r2SCAN meta-GGA gives BeTe2Zn in P-4m2 (-1.6% strain applied along the [110] axis) a mean transverse strain of 0.532 %.
HSE06 hybrid DFT gives ZnCdO2 in P4/mmm (+3.6% uniaxial strain along [001]) an energy relative to the unstrained cell of 5.639 meV/atom and a uniaxial stress, positive in tension of 4.140 GPa.
DFT-LDA gives Mg3O4Zn in R-3m an energy of formation of -2.81 eV per atom.
WC gives GePt4Si3 in Pm (under uniaxial strain of -3% in the [001] direction, other dimensions fixed) a density of states within about 0.2 eV of the Fermi level of 0.232 states/eV per atom.
r2SCAN meta-GGA gives B2 RuV in Pm-3m (+3% strain applied along the [111] axis) a volume of 13.5 Å³ per atom. As measured, unstrained RuV (Pm-3m) has a volume of 13.37 Å³/atom (diffraction).
DFT (PBEsol) gives InIrRuTi in F-43m a calculated band gap of 0.00 eV.
r2SCAN meta-GGA gives Cd4GeO8Sn in C2/m (+0.5% (010) biaxial strain) an energy relative to the unstrained cell of 0.425 meV/atom and a mean in-plane stress, positive in tension of 1.025 GPa.
HSE06 hybrid DFT predicts that AlScSe3SrTe in Aem2 has a calculated band gap of 2.94 eV.
MACE-MPA-0 (machine-learned potential) gives CGeSi10 in P3m1 (-2% (0001) biaxial strain) (remark: without LO-TO splitting) a top optical phonon of 647 cm⁻¹.
PET-MAD-S 1.6 (machine-learned potential) predicts that GaPt2SrTi in I-4m2 has a volume of 20.2 Å³ per atom.
r2SCAN+D4 predicts that LaO in I-43m has an energy of formation of -3.03 eV per atom.
DFT-LDA gives 1T-PdSe2 in P-3m1 (under 10 GPa) a density of states within about 0.2 eV of the Fermi level of 0.413 states/eV per atom and a mean Fermi velocity of 6.269 10⁵ m/s.
DFT-LDA predicts that Ge4Ni2TiZr in P4mm (under 10 GPa) has a volume of 13.8 Å³ per atom.
HSE06 hybrid DFT gives CsCl-type InRh ((110) biaxial strain, ε_∥ = +1.6%, ε_⊥ = 0) a density of states within about 0.2 eV of the Fermi level of 0.440 states/eV per atom, a mean Fermi velocity of 5.053 10⁵ m/s, an energy relative to the unstrained cell of 9.635 meV/atom and a mean in-plane stress, positive in tension of 5.517 GPa.
DFT (PBEsol) predicts that Au3Mn4Rh in I4/mmm (remark: not the ground state) has a density of states within about 0.2 eV of the Fermi level of 0.681 states/eV per atom, a spin polarisation near the Fermi level of -41.26 %, a shear modulus (Hill average) of 42.80 GPa, a Young's modulus (Hill average) of 116.5 GPa, an elastic constant C11 of 181.6 GPa and an elastic constant C12 of 91.05 GPa.
PET-OMAD-S+D3(BJ) (machine-learned potential) gives AlO6ScW in P312 a bulk modulus of 184 GPa.
r2SCAN meta-GGA predicts that cubic GaN (-2.4% (001) biaxial strain) has an energy relative to the unstrained cell of 12.06 meV/atom and a mean in-plane stress, positive in tension of -7.057 GPa.
DFT (PBEsol) gives CdS2Se2Zn3 in Amm2 an elastic Debye temperature of 270.8 K.
DFT (PBEsol) predicts that BaRh6Si4 in P-6m2 has a calculated band gap of 0.00 eV.
DFT (PBEsol) predicts that AsNb4P3 in Pmm2 (-3% (001) biaxial strain) (remark: without LO-TO splitting) has a top optical phonon of 399 cm⁻¹.
rVV10 gives OPt3SSe3Te in Cm a bulk modulus of 47 GPa.
r2SCAN+rVV10 predicts that BiSc3SeTe5 in Cm (+1% (100) biaxial strain) has a calculated band gap of 0.93 eV.
PET-MAD-S 1.6 (machine-learned potential) predicts that WMo3 in Cmmm has a volume of 15.9 Å³ per atom.
DFT (PBEsol) predicts that Al2GeO5 in Cmcm has a mean electron mass of 0.43 electron masses.
DFT-LDA predicts that Cl3Cr in R-3c (using the MoCl3 cell parameters) has a net moment of 0.00 μB per atom. Experimentally, unstrained Cl3Cr (rhombohedral low-temperature phase, R-3) has a saturation moment per atom of 0.75 μB (in a saturating field, 2 K, magnetization).
DFT (PBEsol) predicts that C3Si2Ta in Imm2 has a volume of 11.5 Å³ per atom.
rVV10 gives La4TeSe3S2 in Pm a bulk modulus of 29 GPa.
PBEsol+DMFT predicts that Cl6LiMn in C2/m has a largest lasting moment of a d shell in the paramagnet of 3.164 μB and a largest instantaneous moment of a d shell of 3.402 μB.
r2SCAN+SOC gives CoFeSiTi in F-43m (+1.5% (001) biaxial strain) a density of states within about 0.2 eV of the Fermi level of 0.401 states/eV per atom, a largest spin moment on one atom of 0.769 μB and a largest orbital moment on one atom, in size of 0.013 μB.
DFT (PBEsol) gives CdCl3Rb in P6_3/mmc (remark: without LO-TO splitting) a top optical phonon of 257 cm⁻¹.
rVV10 predicts that H2IRb in Pmmn has a hole mass (harmonic mean over directions) of 1.674 m_e.
r2SCAN meta-GGA predicts that KS2Y in R-3m (+1% (11-20) biaxial strain) has a calculated smallest direct gap of 3.412 eV.